Computed values

Formula & Space group & experiment & Theory & Result \\
\hline
tungsten trioxide & Pbcn, orthorhombic & WO3 (P21/c): smallest direct gap 3.5 eV (direct optical gap, photoelectrochemical); WO3 (phase not stated): band gap 2.7 eV (indirect, approximate) & GW (G0W0@r2SCAN) & computed smallest direct band-gap energy E_g,dir 3.13 eV; renormalisation factor Z at the valence-band maximum 0.73; Z factor at the conduction band edge 0.79; bandgap calculated with spin–orbit coupling (SOC) 3.05 eV; computed smallest direct gap including spin–orbit coupling (SOC) 3.05 eV \\
Mg(HSeO3)2·4H2O & C2/c, monoclinic & - & HSE06 hybrid DFT & computed smallest direct band-gap energy E_g,dir 6.52 eV; bandgap calculated with spin–orbit coupling (SOC) 6.51 eV \\
Cl8Rb6Zn & R-3, rhombohedral & - & HSE06 hybrid DFT & computed smallest direct band-gap energy E_g,dir 5.78 eV; bandgap calculated with spin–orbit coupling (SOC) 5.71 eV \\
Ba2NpS5Zn & Cmc21, orthorhombic & - & HSE06 hybrid DFT & computed smallest direct band-gap energy E_g,dir 2.47 eV \\
Ba2O6PuTa & C2/m, monoclinic & - & r2SCAN+U & computed smallest direct band-gap energy E_g,dir 1.72 eV; bandgap calculated with spin–orbit coupling (SOC) 1.24 eV \\
cadmium metasilicate & P21/c, monoclinic & band gap 5.1 eV (powder, 10 K, synchrotron UV-VUV luminescence excitation edge) & HSE06 hybrid DFT & computed smallest direct band-gap energy E_g,dir 4.49 eV; bandgap calculated with spin–orbit coupling (SOC) 4.44 eV \\
B3Be3F4LiO9Sr3 & R3m, rhombohedral & - & HSE06 hybrid DFT & computed smallest direct band-gap energy E_g,dir 6.84 eV; bandgap calculated with spin–orbit coupling (SOC) 6.79 eV \\
C10H16N2S4 & P-1, triclinic & - & r2SCAN+rVV10 & computed smallest direct band-gap energy E_g,dir 3.18 eV \\
AmGe2O7V & C2, monoclinic & - & HSE06 hybrid DFT & computed smallest direct band-gap energy E_g,dir 2.91 eV \\
Br6CaCdRb2 & P21/c, monoclinic & - & HSE06 hybrid DFT & computed smallest direct band-gap energy E_g,dir 4.60 eV; bandgap calculated with spin–orbit coupling (SOC) 4.42 eV; computed smallest direct gap including spin–orbit coupling (SOC) 4.49 eV \\
Ba2CeO6Po & R-3, rhombohedral & - & r2SCAN meta-GGA & computed smallest direct band-gap energy E_g,dir 1.52 eV; bandgap calculated with spin–orbit coupling (SOC) 1.42 eV \\
Ag2CsI4Tl & I222, orthorhombic & - & HSE06 hybrid DFT & computed smallest direct band-gap energy E_g,dir 3.44 eV; bandgap calculated with spin–orbit coupling (SOC) 3.04 eV; computed smallest direct gap including spin–orbit coupling (SOC) 3.10 eV \\